DFT results

With BEEF-vdW, we obtain for IrCo2 in Fd-3m an E_form of 0.08 eV atom⁻¹.

With r²SCAN, we obtain for SrGaTaO5 in C2/c a mean atomic volume of 13.7 A^3/atom.

Calculations on InGeBi in Cm (on the lattice of InGeSb) with HISS yield a density of electronic states g(E) within roughly 0.2 eV on either side of the Fermi level of 0.311 states/eV per atom.

Calculations on C32H30O8S2 in P-1 (at 1 GPa) with r2SCAN+D3(BJ) yield a frequency of the lowest Γ-point optical mode (negative values denote imaginary frequencies) of 40.61 cm^-1.

Calculations on HfPdAgAl in F-43m with DFT-LDA yield a density of electronic states g(E) within roughly 0.4 eV on either side of the Fermi level of 0.426 states/eV per atom.

With BEEF-vdW, we obtain for Mg2GaSbN4 in Pm a mean atomic volume of 13.4 A^3/atom.

With r²SCAN, we obtain for InAlSe2 in P4/mmm a mean atomic volume of 22.9 A^3/atom.

Calculations on FeIr4Mg3 in P4/mmm with GGA-PBEsol yield an E_form of -0.15 eV atom⁻¹.

With BEEF-vdW, we obtain for SnTe (tin telluride) in Pnma (+1% uniaxial strain along [010]) a mean atomic volume of 35.6 A^3/atom. Experimentally, unstrained SnTe (Fm-3m) has a volume of 31.55 Å³/atom (diffraction).

Calculations on SnSSe in Pbcm with DFT-LDA yield a mean atomic volume of 28.9 A^3/atom.

Calculations on CaZr4N5 in I4/m with PET-OMat-S (machine-learned potential) (remark: without LO-TO splitting) yield a highest optical phonon frequency at Γ of 554 cm^-1.

Calculations on Cd3Hg2Se2Te3 in Cm (+1.6% biaxial strain in the (001) plane) with r²SCAN yield a d_max from Cd to its first coordination shell of 2.835 Å and a perpendicular strain ε_⊥ along the (001) normal of -1.312 %.

Calculations on TlInF6 in R-3 (on the lattice of BiInF6) with r²SCAN yield a Voigt–Reuss–Hill shear modulus of 16.39 GPa, a Young's modulus E in the Hill approximation of 32.40 GPa, a C11 of 23.17 GPa, a C12 of -9.94 GPa and a C13 of 12.97 GPa.

Calculations on LiNbPtZn in F-43m with HSE12s yield a mean atomic volume of 14.4 A^3/atom.

With GGA-PBEsol, we obtain for In4AlP4Sb in R3m (+1% uniaxial strain along [0001], other dimensions held) a computed band-gap energy of 0.00 eV.

With GGA-PBEsol, we obtain for Li2ZnSiO4 (lithium zinc silicate) in C2/m an electron effective mass of 0.46 mₑ.

With TPSS, we obtain for Ba2CoWO6 in Fm-3m a computed band-gap energy of 0.00 eV. Experiment gives it a band gap of 2.46 eV (powder, diffuse reflectance).

Calculations on perovskite-type NdRh3B with GGA-PBEsol yield a mean atomic volume of 14.6 A^3/atom. In experiments on it, the volume is 14.92 Å³/atom (diffraction).

Calculations on CaGa2Sb in P4/mmm with HSE (remark: doubtful) yield a mean magnitude of the group velocity on the Fermi surface of 7.080 10⁵ m/s.

Calculations on L10 NiFe (+1.5% uniaxial strain along [110]) with MEAM (force field) yield a mean atomic volume of 11.5 A^3/atom. As measured, unstrained NiFe (P4/mmm) has a volume of 11.49 Å³/atom (diffraction).

With PBEsol+DMFT, we obtain for Ca3V2O7 in I4/mmm a largest persistent d-electron local moment in the paramagnet of 0.384 μ_B, a maximum short-time (τ = 0) d-shell moment of 1.569 μ_B and an effective mass enhancement of 1.627.

Calculations on RbFeO6I in P312 (at 20 GPa) with HLE17 yield a largest single-site spin moment (m_max) of 1.869 μ_B.

With r²SCAN, we obtain for Mo2IrCo5 in Amm2 (+2.25% shear strain between [010] and [100]) an optical reflectance for 589 nm light of 67.83 % and a refractive index at 193 nm of 0.960.

With r²SCAN, we obtain for Na2ZnMnCl6 in R3 a largest single-site spin moment (m_max) of 4.402 μ_B.

With vdW-DF3-opt1, we obtain for Ag2CuSn2 in I4/mmm a mean atomic volume of 19.4 A^3/atom.

Calculations on delta′-Ti2N in I41/amd (+1.5% biaxial strain in the (110) plane) with v2-sregTM yield a density of electronic states g(E) within roughly 0.2 eV on either side of the Fermi level of 0.428 states/eV per atom.

Calculations on La6GeTe3S2 in C2/m (-1.2% uniaxial strain along [010]) with HSE yield a density of electronic states g(E) within roughly 0.4 eV on either side of the Fermi level of 0.363 states/eV per atom, an elastic strain energy of 0.975 meV atom⁻¹ and a uniaxial stress (tension positive) of -0.884 GPa.

With r²SCAN, we obtain for LaCoIn5 in P4/mmm a density of electronic states g(E) within roughly 0.2 eV on either side of the Fermi level of 0.370 states/eV per atom.

Calculations on BaPb2GaO4F in I4/mcm with HSE yield a computed band-gap energy of 3.15 eV.

With MS0, we obtain for MgCu2SiS2Se2 in C2 a computed direct band gap of 1.783 eV.

Calculations on HfSeI2 in R3m with vdW-DF2 yield an electron effective mass of 2.05 mₑ.

With r2SCAN+D3(BJ), we obtain for C4H12F4O2S2Sn2 in P-1 (at 3 GPa) (remark: without LO-TO splitting) a highest optical phonon frequency at Γ of 3215 cm^-1.